With DFT (r2SCAN), we obtain for Ga3AlO6 (space group R-3) a phononic thermal conductivity κ_ph parallel to the crystallographic a axis at 300 K from the BTE at the r2SCAN level of 11.49 W m-1 K-1, a lattice thermal cond. κ_latt ∥ b (T = 300 K, r2SCAN, Boltzmann eq.) of 11.49 W m-1 K-1, a c-axis phonon thermal conductivity κ_ph at T = 300 K (Boltzmann transport equation, r²SCAN meta-GGA) of 14.32 W m-1 K-1, a phonon MFP at 50% of cumulative κ_L at 300 K from the Boltzmann transport equation with r2SCAN of 83.2 nm, an average LTC at 300 K excluding isotope scattering, from r2SCAN Boltzmann transport calculations of 12.51 W m-1 K-1 and a 4-phonon to total scattering rate ratio for heat-carrying modes (phonon BTE, r2SCAN, 300 K) of 5.0 %.

Calculations on Na2Ti6O13 (space group C2/m) with DFT (r2SCAN) yield a phononic thermal conductivity κ_ph parallel to the crystallographic a axis at 300 K from the BTE at the r2SCAN level of 1.26 W m-1 K-1, a lattice thermal cond. κ_latt ∥ b (T = 300 K, r2SCAN, Boltzmann eq.) of 2.54 W m-1 K-1, a c-axis phonon thermal conductivity κ_ph at T = 300 K (Boltzmann transport equation, r²SCAN meta-GGA) of 2.27 W m-1 K-1, a phonon MFP at 50% of cumulative κ_L at 300 K from the Boltzmann transport equation with r2SCAN of 1.4 nm, an average LTC at 300 K excluding isotope scattering, from r2SCAN Boltzmann transport calculations of 2.04 W m-1 K-1 and a 4-phonon to total scattering rate ratio for heat-carrying modes (phonon BTE, r2SCAN, 300 K) of 18.0 %.

Calculations on K2TeS3 (space group P2_1/c) with DFT (r2SCAN) yield a phononic thermal conductivity κ_ph parallel to the crystallographic a axis at 300 K from the BTE at the r2SCAN level of 0.79 W m-1 K-1, a lattice thermal cond. κ_latt ∥ b (T = 300 K, r2SCAN, Boltzmann eq.) of 0.48 W m-1 K-1, a c-axis phonon thermal conductivity κ_ph at T = 300 K (Boltzmann transport equation, r²SCAN meta-GGA) of 0.71 W m-1 K-1, a phonon MFP at 50% of cumulative κ_L at 300 K from the Boltzmann transport equation with r2SCAN of 12.3 nm, an average LTC at 300 K excluding isotope scattering, from r2SCAN Boltzmann transport calculations of 0.64 W m-1 K-1 and a 4-phonon to total scattering rate ratio for heat-carrying modes (phonon BTE, r2SCAN, 300 K) of 13.7 %.

Calculations on rock salt MgO with DFT (r2SCAN) yield a phononic thermal conductivity κ_ph parallel to the crystallographic a axis at 300 K from the BTE at the r2SCAN level of 58.11 W m-1 K-1, a lattice thermal cond. κ_latt ∥ b (T = 300 K, r2SCAN, Boltzmann eq.) of 58.11 W m-1 K-1, a c-axis phonon thermal conductivity κ_ph at T = 300 K (Boltzmann transport equation, r²SCAN meta-GGA) of 58.11 W m-1 K-1, a phonon MFP at 50% of cumulative κ_L at 300 K from the Boltzmann transport equation with r2SCAN of 42.9 nm, an average LTC at 300 K excluding isotope scattering, from r2SCAN Boltzmann transport calculations of 66.25 W m-1 K-1 and a 4-phonon to total scattering rate ratio for heat-carrying modes (phonon BTE, r2SCAN, 300 K) of 10.4 %. In experiments on MgO (Fm-3m), the thermal conductivity is 36 W/(m K) (approximate value) and the thermal conductivity is 42 W/(m K) (ceramic, 293 K, commercial material).

Calculations on AlSiTe3 (space group P-31m) with r2SCAN+rVV10 yield a phononic thermal conductivity κ_ph parallel to the crystallographic a axis at 300 K from the BTE at the r2SCAN level of 6.53 W m-1 K-1, a lattice thermal cond. κ_latt ∥ b (T = 300 K, r2SCAN, Boltzmann eq.) of 6.53 W m-1 K-1, a c-axis phonon thermal conductivity κ_ph at T = 300 K (Boltzmann transport equation, r²SCAN meta-GGA) of 1.14 W m-1 K-1, a phonon MFP at 50% of cumulative κ_L at 300 K from the Boltzmann transport equation with r2SCAN of 54.2 nm, an average LTC at 300 K excluding isotope scattering, from r2SCAN Boltzmann transport calculations of 4.88 W m-1 K-1 and a 4-phonon to total scattering rate ratio for heat-carrying modes (phonon BTE, r2SCAN, 300 K) of 7.0 %.

With r2SCAN+rVV10, we obtain for Mg2SeS (space group R3m) a phononic thermal conductivity κ_ph parallel to the crystallographic a axis at 300 K from the BTE at the r2SCAN level of 21.49 W m-1 K-1, a lattice thermal cond. κ_latt ∥ b (T = 300 K, r2SCAN, Boltzmann eq.) of 21.49 W m-1 K-1, a c-axis phonon thermal conductivity κ_ph at T = 300 K (Boltzmann transport equation, r²SCAN meta-GGA) of 14.43 W m-1 K-1, a phonon MFP at 50% of cumulative κ_L at 300 K from the Boltzmann transport equation with r2SCAN of 70.4 nm, an average LTC at 300 K excluding isotope scattering, from r2SCAN Boltzmann transport calculations of 20.49 W m-1 K-1 and a 4-phonon to total scattering rate ratio for heat-carrying modes (phonon BTE, r2SCAN, 300 K) of 11.0 %.

With DFT (r2SCAN), we obtain for MgCdSn2P4 (space group I-4) a phononic thermal conductivity κ_ph parallel to the crystallographic a axis at 300 K from the BTE at the r2SCAN level of 15.29 W m-1 K-1, a lattice thermal cond. κ_latt ∥ b (T = 300 K, r2SCAN, Boltzmann eq.) of 15.29 W m-1 K-1, a c-axis phonon thermal conductivity κ_ph at T = 300 K (Boltzmann transport equation, r²SCAN meta-GGA) of 15.65 W m-1 K-1, a phonon MFP at 50% of cumulative κ_L at 300 K from the Boltzmann transport equation with r2SCAN of 338.3 nm, an average LTC at 300 K excluding isotope scattering, from r2SCAN Boltzmann transport calculations of 16.26 W m-1 K-1 and a 4-phonon to total scattering rate ratio for heat-carrying modes (phonon BTE, r2SCAN, 300 K) of 12.8 %.

With DFT (r2SCAN), we obtain for BaZn2O3 (space group Immm) a phononic thermal conductivity κ_ph parallel to the crystallographic a axis at 300 K from the BTE at the r2SCAN level of 4.30 W m-1 K-1, a lattice thermal cond. κ_latt ∥ b (T = 300 K, r2SCAN, Boltzmann eq.) of 3.99 W m-1 K-1, a c-axis phonon thermal conductivity κ_ph at T = 300 K (Boltzmann transport equation, r²SCAN meta-GGA) of 3.90 W m-1 K-1, a phonon MFP at 50% of cumulative κ_L at 300 K from the Boltzmann transport equation with r2SCAN of 18.9 nm, an average LTC at 300 K excluding isotope scattering, from r2SCAN Boltzmann transport calculations of 4.09 W m-1 K-1 and a 4-phonon to total scattering rate ratio for heat-carrying modes (phonon BTE, r2SCAN, 300 K) of 8.1 %.

With DFT (r2SCAN), we obtain for HgIn2S4 thiospinel a phononic thermal conductivity κ_ph parallel to the crystallographic a axis at 300 K from the BTE at the r2SCAN level of 1.59 W m-1 K-1, a lattice thermal cond. κ_latt ∥ b (T = 300 K, r2SCAN, Boltzmann eq.) of 1.59 W m-1 K-1, a c-axis phonon thermal conductivity κ_ph at T = 300 K (Boltzmann transport equation, r²SCAN meta-GGA) of 1.59 W m-1 K-1, a phonon MFP at 50% of cumulative κ_L at 300 K from the Boltzmann transport equation with r2SCAN of 10.8 nm, an average LTC at 300 K excluding isotope scattering, from r2SCAN Boltzmann transport calculations of 1.59 W m-1 K-1 and a 4-phonon to total scattering rate ratio for heat-carrying modes (phonon BTE, r2SCAN, 300 K) of 14.2 %.

Calculations on BiAlO3 (space group Pcca) with DFT (r2SCAN) yield a phononic thermal conductivity κ_ph parallel to the crystallographic a axis at 300 K from the BTE at the r2SCAN level of 5.85 W m-1 K-1, a lattice thermal cond. κ_latt ∥ b (T = 300 K, r2SCAN, Boltzmann eq.) of 4.56 W m-1 K-1, a c-axis phonon thermal conductivity κ_ph at T = 300 K (Boltzmann transport equation, r²SCAN meta-GGA) of 2.72 W m-1 K-1, a phonon MFP at 50% of cumulative κ_L at 300 K from the Boltzmann transport equation with r2SCAN of 17.1 nm, an average LTC at 300 K excluding isotope scattering, from r2SCAN Boltzmann transport calculations of 4.40 W m-1 K-1 and a 4-phonon to total scattering rate ratio for heat-carrying modes (phonon BTE, r2SCAN, 300 K) of 11.5 %.

Calculations on Sr3Zn2P4 (space group C2/m) with r2SCAN+rVV10 (remark: without scattering by electrons) yield a phononic thermal conductivity κ_ph parallel to the crystallographic a axis at 300 K from the BTE at the r2SCAN level of 3.52 W m-1 K-1, a lattice thermal cond. κ_latt ∥ b (T = 300 K, r2SCAN, Boltzmann eq.) of 4.46 W m-1 K-1, a c-axis phonon thermal conductivity κ_ph at T = 300 K (Boltzmann transport equation, r²SCAN meta-GGA) of 3.13 W m-1 K-1, an average LTC at 300 K excluding isotope scattering, from r2SCAN Boltzmann transport calculations of 3.78 W m-1 K-1 and a highest principal lattice thermal conductivity (LTC) at 300 K from an r2SCAN phonon BTE calculation of 4.46 W m-1 K-1.

Calculations on CaIr2P2 (space group P3_221) with r2SCAN+rVV10 yield a phononic thermal conductivity κ_ph parallel to the crystallographic a axis at 300 K from the BTE at the r2SCAN level of 4.10 W m-1 K-1, a lattice thermal cond. κ_latt ∥ b (T = 300 K, r2SCAN, Boltzmann eq.) of 4.10 W m-1 K-1, a c-axis phonon thermal conductivity κ_ph at T = 300 K (Boltzmann transport equation, r²SCAN meta-GGA) of 6.75 W m-1 K-1, a phonon MFP at 50% of cumulative κ_L at 300 K from the Boltzmann transport equation with r2SCAN of 54.1 nm, an average LTC at 300 K excluding isotope scattering, from r2SCAN Boltzmann transport calculations of 5.01 W m-1 K-1 and a 4-phonon to total scattering rate ratio for heat-carrying modes (phonon BTE, r2SCAN, 300 K) of 2.7 %.

With r2SCAN+rVV10, we obtain for MgCdS2 (space group P-4m2) a phononic thermal conductivity κ_ph parallel to the crystallographic a axis at 300 K from the BTE at the r2SCAN level of 12.38 W m-1 K-1, a lattice thermal cond. κ_latt ∥ b (T = 300 K, r2SCAN, Boltzmann eq.) of 12.38 W m-1 K-1, a c-axis phonon thermal conductivity κ_ph at T = 300 K (Boltzmann transport equation, r²SCAN meta-GGA) of 8.99 W m-1 K-1, a phonon MFP at 50% of cumulative κ_L at 300 K from the Boltzmann transport equation with r2SCAN of 82.6 nm, an average LTC at 300 K excluding isotope scattering, from r2SCAN Boltzmann transport calculations of 11.58 W m-1 K-1 and a 4-phonon to total scattering rate ratio for heat-carrying modes (phonon BTE, r2SCAN, 300 K) of 15.4 %.

Calculations on Y2WO6 (space group P2/c) with DFT (r2SCAN) yield a phononic thermal conductivity κ_ph parallel to the crystallographic a axis at 300 K from the BTE at the r2SCAN level of 4.37 W m-1 K-1, a lattice thermal cond. κ_latt ∥ b (T = 300 K, r2SCAN, Boltzmann eq.) of 5.70 W m-1 K-1, a c-axis phonon thermal conductivity κ_ph at T = 300 K (Boltzmann transport equation, r²SCAN meta-GGA) of 4.18 W m-1 K-1, a phonon MFP at 50% of cumulative κ_L at 300 K from the Boltzmann transport equation with r2SCAN of 41.3 nm, an average LTC at 300 K excluding isotope scattering, from r2SCAN Boltzmann transport calculations of 4.74 W m-1 K-1 and a 4-phonon to total scattering rate ratio for heat-carrying modes (phonon BTE, r2SCAN, 300 K) of 3.2 %.

With DFT (r2SCAN), we obtain for TlAc3O6 (space group Cmc2_1) a phononic thermal conductivity κ_ph parallel to the crystallographic a axis at 300 K from the BTE at the r2SCAN level of 2.45 W m-1 K-1, a lattice thermal cond. κ_latt ∥ b (T = 300 K, r2SCAN, Boltzmann eq.) of 2.41 W m-1 K-1, a c-axis phonon thermal conductivity κ_ph at T = 300 K (Boltzmann transport equation, r²SCAN meta-GGA) of 3.70 W m-1 K-1, a phonon MFP at 50% of cumulative κ_L at 300 K from the Boltzmann transport equation with r2SCAN of 54.5 nm, an average LTC at 300 K excluding isotope scattering, from r2SCAN Boltzmann transport calculations of 2.86 W m-1 K-1 and a 4-phonon to total scattering rate ratio for heat-carrying modes (phonon BTE, r2SCAN, 300 K) of 6.7 %.

Calculations on Mg2ZnBN3 (space group P6_3/mmc) with DFT (r2SCAN) yield a phononic thermal conductivity κ_ph parallel to the crystallographic a axis at 300 K from the BTE at the r2SCAN level of 38.31 W m-1 K-1, a lattice thermal cond. κ_latt ∥ b (T = 300 K, r2SCAN, Boltzmann eq.) of 38.31 W m-1 K-1, a c-axis phonon thermal conductivity κ_ph at T = 300 K (Boltzmann transport equation, r²SCAN meta-GGA) of 16.61 W m-1 K-1, a phonon MFP at 50% of cumulative κ_L at 300 K from the Boltzmann transport equation with r2SCAN of 43.7 nm, an average LTC at 300 K excluding isotope scattering, from r2SCAN Boltzmann transport calculations of 33.88 W m-1 K-1 and a 4-phonon to total scattering rate ratio for heat-carrying modes (phonon BTE, r2SCAN, 300 K) of 9.0 %.

With DFT (r2SCAN), we obtain for calcite-type ScBO3 (space group R-3c) a phononic thermal conductivity κ_ph parallel to the crystallographic a axis at 300 K from the BTE at the r2SCAN level of 18.33 W m-1 K-1, a lattice thermal cond. κ_latt ∥ b (T = 300 K, r2SCAN, Boltzmann eq.) of 18.33 W m-1 K-1, a c-axis phonon thermal conductivity κ_ph at T = 300 K (Boltzmann transport equation, r²SCAN meta-GGA) of 17.15 W m-1 K-1, a phonon MFP at 50% of cumulative κ_L at 300 K from the Boltzmann transport equation with r2SCAN of 32.9 nm, an average LTC at 300 K excluding isotope scattering, from r2SCAN Boltzmann transport calculations of 18.13 W m-1 K-1 and a 4-phonon to total scattering rate ratio for heat-carrying modes (phonon BTE, r2SCAN, 300 K) of 4.7 %. Experimentally, it has a thermal conductivity of 23 W/(m K) (along c, 300 K, absolute steady-state longitudinal heat flow).

With r2SCAN+rVV10, we obtain for Te2SO7 (space group Pmn2_1) a phononic thermal conductivity κ_ph parallel to the crystallographic a axis at 300 K from the BTE at the r2SCAN level of 1.64 W m-1 K-1, a lattice thermal cond. κ_latt ∥ b (T = 300 K, r2SCAN, Boltzmann eq.) of 1.49 W m-1 K-1, a c-axis phonon thermal conductivity κ_ph at T = 300 K (Boltzmann transport equation, r²SCAN meta-GGA) of 2.09 W m-1 K-1, a phonon MFP at 50% of cumulative κ_L at 300 K from the Boltzmann transport equation with r2SCAN of 15.6 nm, an average LTC at 300 K excluding isotope scattering, from r2SCAN Boltzmann transport calculations of 1.75 W m-1 K-1 and a 4-phonon to total scattering rate ratio for heat-carrying modes (phonon BTE, r2SCAN, 300 K) of 15.0 %.

With r2SCAN+rVV10, we obtain for BiS2 (space group C2/m) a phononic thermal conductivity κ_ph parallel to the crystallographic a axis at 300 K from the BTE at the r2SCAN level of 1.60 W m-1 K-1, a lattice thermal cond. κ_latt ∥ b (T = 300 K, r2SCAN, Boltzmann eq.) of 2.47 W m-1 K-1, a c-axis phonon thermal conductivity κ_ph at T = 300 K (Boltzmann transport equation, r²SCAN meta-GGA) of 1.11 W m-1 K-1, a phonon MFP at 50% of cumulative κ_L at 300 K from the Boltzmann transport equation with r2SCAN of 18.8 nm, an average LTC at 300 K excluding isotope scattering, from r2SCAN Boltzmann transport calculations of 1.60 W m-1 K-1 and a 4-phonon to total scattering rate ratio for heat-carrying modes (phonon BTE, r2SCAN, 300 K) of 13.8 %.

Calculations on Ca2Ti3O8 (space group C2/m) with DFT (r2SCAN) yield a phononic thermal conductivity κ_ph parallel to the crystallographic a axis at 300 K from the BTE at the r2SCAN level of 2.88 W m-1 K-1, a lattice thermal cond. κ_latt ∥ b (T = 300 K, r2SCAN, Boltzmann eq.) of 3.06 W m-1 K-1, a c-axis phonon thermal conductivity κ_ph at T = 300 K (Boltzmann transport equation, r²SCAN meta-GGA) of 3.33 W m-1 K-1, a phonon MFP at 50% of cumulative κ_L at 300 K from the Boltzmann transport equation with r2SCAN of 16.3 nm, an average LTC at 300 K excluding isotope scattering, from r2SCAN Boltzmann transport calculations of 3.06 W m-1 K-1 and a 4-phonon to total scattering rate ratio for heat-carrying modes (phonon BTE, r2SCAN, 300 K) of 21.0 %.

Calculations on NaGe3P3 (space group Pmc2_1) with DFT (r2SCAN) yield a phononic thermal conductivity κ_ph parallel to the crystallographic a axis at 300 K from the BTE at the r2SCAN level of 10.06 W m-1 K-1, a lattice thermal cond. κ_latt ∥ b (T = 300 K, r2SCAN, Boltzmann eq.) of 0.80 W m-1 K-1, a c-axis phonon thermal conductivity κ_ph at T = 300 K (Boltzmann transport equation, r²SCAN meta-GGA) of 2.04 W m-1 K-1, a phonon MFP at 50% of cumulative κ_L at 300 K from the Boltzmann transport equation with r2SCAN of 28.0 nm, an average LTC at 300 K excluding isotope scattering, from r2SCAN Boltzmann transport calculations of 4.42 W m-1 K-1 and a 4-phonon to total scattering rate ratio for heat-carrying modes (phonon BTE, r2SCAN, 300 K) of 12.0 %.

With DFT (r2SCAN), we obtain for Mg5SeS4 (space group I4/mmm) a phononic thermal conductivity κ_ph parallel to the crystallographic a axis at 300 K from the BTE at the r2SCAN level of 8.36 W m-1 K-1, a lattice thermal cond. κ_latt ∥ b (T = 300 K, r2SCAN, Boltzmann eq.) of 8.36 W m-1 K-1, a c-axis phonon thermal conductivity κ_ph at T = 300 K (Boltzmann transport equation, r²SCAN meta-GGA) of 5.76 W m-1 K-1, a phonon MFP at 50% of cumulative κ_L at 300 K from the Boltzmann transport equation with r2SCAN of 35.9 nm, an average LTC at 300 K excluding isotope scattering, from r2SCAN Boltzmann transport calculations of 7.66 W m-1 K-1 and a 4-phonon to total scattering rate ratio for heat-carrying modes (phonon BTE, r2SCAN, 300 K) of 14.8 %.

Calculations on Li7TaO6 (space group R3) with DFT (r2SCAN) yield a phononic thermal conductivity κ_ph parallel to the crystallographic a axis at 300 K from the BTE at the r2SCAN level of 3.36 W m-1 K-1, a lattice thermal cond. κ_latt ∥ b (T = 300 K, r2SCAN, Boltzmann eq.) of 3.36 W m-1 K-1, a c-axis phonon thermal conductivity κ_ph at T = 300 K (Boltzmann transport equation, r²SCAN meta-GGA) of 4.65 W m-1 K-1, a phonon MFP at 50% of cumulative κ_L at 300 K from the Boltzmann transport equation with r2SCAN of 27.3 nm, an average LTC at 300 K excluding isotope scattering, from r2SCAN Boltzmann transport calculations of 3.80 W m-1 K-1 and a 4-phonon to total scattering rate ratio for heat-carrying modes (phonon BTE, r2SCAN, 300 K) of 7.3 %.

Calculations on Ba3Al3NbSi2O14 (space group P321) with DFT (r2SCAN) yield a phononic thermal conductivity κ_ph parallel to the crystallographic a axis at 300 K from the BTE at the r2SCAN level of 3.18 W m-1 K-1, a lattice thermal cond. κ_latt ∥ b (T = 300 K, r2SCAN, Boltzmann eq.) of 3.18 W m-1 K-1, a c-axis phonon thermal conductivity κ_ph at T = 300 K (Boltzmann transport equation, r²SCAN meta-GGA) of 4.45 W m-1 K-1, a phonon MFP at 50% of cumulative κ_L at 300 K from the Boltzmann transport equation with r2SCAN of 36.7 nm, an average LTC at 300 K excluding isotope scattering, from r2SCAN Boltzmann transport calculations of 3.64 W m-1 K-1 and a 4-phonon to total scattering rate ratio for heat-carrying modes (phonon BTE, r2SCAN, 300 K) of 7.2 %.